{"formula": "rhombohedral AgCrS2 (silver chromium disulfide)", "sg": "R3m", "measured": "volume 17.93 Å³/atom (4 K, diffraction)", "xc": "DFT-r2SCAN", "volume [Å3/atom]": 18.3}
{"formula": "delafossite copper gallium oxide", "sg": "R-3m", "xc": "r²SCAN+U", "shear modulus [GPa]": 63, "Young's modulus (Y) [GPa]": 168}
{"formula": "tetragonal CdAu4Pd4", "sg": "I4/mmm", "case": "(110) surface plane", "xc": "DFT-r2SCAN", "work function [eV]": 5.09}
{"formula": "tetragonal Ga2TeSe2", "sg": "I4_1md", "xc": "DFT-r2SCAN", "shear modulus [GPa]": 19, "Young's modulus (Y) [GPa]": 45}
{"formula": "triclinic CuPbF6", "sg": "P-1", "xc": "r²SCAN+U", "bulk modulus B [GPa]": 28}
{"formula": "HfZrMn4", "sg": "P63mc", "xc": "DFT-r2SCAN", "mass per unit volume [g cm⁻³]": 8.35, "energy relative to competing phases [meV/atom]": 3, "crystal binding energy relative to isolated atoms [eV per atom]": 4.34, "density of states at the Fermi level [per eV per atom]": 0.49}
{"formula": "K3CrO4", "sg": "Fmm2", "xc": "DFT-HSE06", "calculated Eg (direct) [eV]": 2.68, "mass per unit volume [g cm⁻³]": 2.72, "energy relative to competing phases [meV/atom]": 41}
{"formula": "monoclinic SnPtSc2", "sg": "P2_1/m", "xc": "r²SCAN+rVV10", "E_f [eV per atom]": -1.05}
{"formula": "MgCu2-type W2Zr", "case": "(111) surface plane", "xc": "DFT-r2SCAN", "specific surface energy [J m⁻²]": 3.25}
{"formula": "rhombohedral AlFeO3", "sg": "R3c", "xc": "DFT-r2SCAN", "E_f [eV per atom]": -2.46}
{"formula": "rhombohedral Sb2TeSe2", "sg": "R3m", "xc": "QSGW with the vertex", "Eg (QSGW with vertex corrections) [eV]": 0.64, "lowest direct QP bandgap (QSGW incl. vertex correction) [eV]": 0.64}
{"formula": "orthorhombic Tl4SeI2", "sg": "Pbam", "xc": "r²SCAN+rVV10", "calculated bandgap [eV]": 1.06}
{"formula": "trigonal V3K3O8", "sg": "P-3m1", "xc": "r²SCAN+U", "E_f [eV per atom]": -2.45}
{"formula": "FePt2Be", "sg": "P4/mmm", "xc": "DFT-r2SCAN", "max. atomic moment [μ_B]": 3.33, "spontaneous magnetization [T]": 0.83, "abs((N_↑ − N_↓)/(N_↑ + N_↓)) at EF [%]": 32, "energy of the lowest non-ferromagnetic order relative to the ferromagnetic state [meV per magnetic atom]": 20}
{"formula": "cubic Rh7Sc4Ge6", "sg": "Im-3m", "case": "(211) surface plane", "xc": "DFT-r2SCAN", "specific surface energy [J m⁻²]": 1.78}
{"formula": "tetragonal CdLiPS4", "sg": "I-4", "xc": "DFT-r2SCAN", "volume [Å3/atom]": 23.6}
{"formula": "orthorhombic IrMo5V6", "sg": "Immm", "xc": "DFT-r2SCAN", "mass per unit volume [g cm⁻³]": 9.56, "energy relative to competing phases [meV/atom]": 7, "crystal binding energy relative to isolated atoms [eV per atom]": 5.55, "density of states at the Fermi level [per eV per atom]": 0.51}
{"formula": "tetragonal Ni3Ca5", "sg": "I4/mcm", "xc": "DFT-r2SCAN", "volume [Å3/atom]": 24.6}
{"formula": "cubic Sc2O3", "sg": "Ia-3", "case": "no spin", "measured": "Sc2O3 (cubic, Ia-3): band gap 6.0 eV", "xc": "DFT-r2SCAN", "calculated Eg (direct) [eV]": 4.44}
{"formula": "cubic CuBC4N4 (copper(I) tetracyanoborate)", "sg": "P-43m", "xc": "DFT-HSE06", "calculated Eg (direct) [eV]": 4.98}
{"formula": "orthorhombic BaV2O6 (barium metavanadate)", "sg": "C222", "case": "(001) surface plane", "xc": "DFT-r2SCAN", "remark": "may be polar", "specific surface energy [J m⁻²]": 1.68}
{"formula": "cubic CdCu6O8", "sg": "Fm-3m", "xc": "DFT-r2SCAN", "remark": "the magnetic order is undecided", "net magnetization [Bohr magnetons per atom]": 0.12}
{"formula": "orthorhombic FeMn", "sg": "Pmma", "xc": "DFT-r2SCAN", "remark": "not an altermagnet", "transport spin polarization for the optimal current direction [%]": 0.00, "largest altermagnetic band splitting [eV]": 0.00, "average altermagnetic (AM) splitting of opposite-spin bands [eV]": 0.000}
{"formula": "orthorhombic Fe3O4 (iron(II,III) oxide)", "sg": "Cmcm", "case": "u: 5.2, double counting: following, bands: pbesol, kelvin: 600", "xc": "PBEsol+DMFT at 600 K with U = 5.2 eV, paramagnetic", "remark": "probably too wide", "Eg (DMFT, paramagnetic) [eV]": 2.56}
{"formula": "tetragonal IrCs3O4", "sg": "I4/mmm", "xc": "DFT-r2SCAN", "shear modulus [GPa]": 16, "Young's modulus (Y) [GPa]": 42}
{"formula": "trigonal Al2TaTi3C2", "sg": "P3m1", "xc": "PBEsol+DMFT at 600 K with a fixed double counting, paramagnetic", "Eg (DMFT, paramagnetic) [eV]": 0.0, "DMFT mass enhancement 1/Z": 1.10, "Sommerfeld coefficient γ per formula unit from DMFT [mJ/(mol K²)]": 6.6, "largest equal-time local moment along one axis in DMFT [μ_B]": 1.56, "largest screened local moment along one axis from paramagnetic DMFT [μ_B]": 0.08}
{"formula": "orthorhombic HgBa2S3", "sg": "Pnma", "xc": "DFT-HSE06", "calculated bandgap [eV]": 2.32}
{"formula": "hexagonal In3Rh2Ti3", "sg": "P-62m", "xc": "the RPA on the bulk modulus (on r²SCAN's orbitals)", "RPA bulk modulus [GPa]": 134}
{"formula": "CaCuF4", "sg": "I4/mcm", "case": "element: Cu", "xc": "r²SCAN+U+V", "mean Hubbard parameter U from r2SCAN linear-response calculations [eV]": 6.33, "mean linear-response V (metal–ligand, r2SCAN) [eV]": 1.84}
{"formula": "monoclinic NbCuTe2", "sg": "P2_1/m", "case": "j: 0.24, double counting: fixed, bands: pbesol, kelvin: 600", "xc": "PBEsol+DMFT at 600 K with J = 0.24 eV and a fixed double counting", "relative DMFT spectral weight of the magnetic ions at the poorer gap edge (taken as 0 for no gap or a gap set by a wide band) [%]": 0.00}
{"formula": "trigonal Ca3N2 (calcium nitride)", "sg": "P-3m1", "measured": "Ca3N2 (Ia-3): formation enthalpy -426 kJ/mol (298 K)", "xc": "DFT-r2SCAN", "E_f [eV per atom]": -0.87}
{"formula": "cubic KGe (potassium germanide)", "sg": "P-43n", "xc": "DFT-HSE06", "calculated bandgap [eV]": 1.48}